Calculated properties

rSCAN run on Ruddlesden–Popper Ti2Sr3O7 (space group I4/mmm), (100) biaxial strain, ε_∥ = +1.5%, ε_⊥ = 0 finished: calculated bandgap = 2.32 eV; vs lab value: unstrained Ti2Sr3O7 (I4/mmm): band gap = 3.14 eV (powder, UV-visible diffuse reflectance)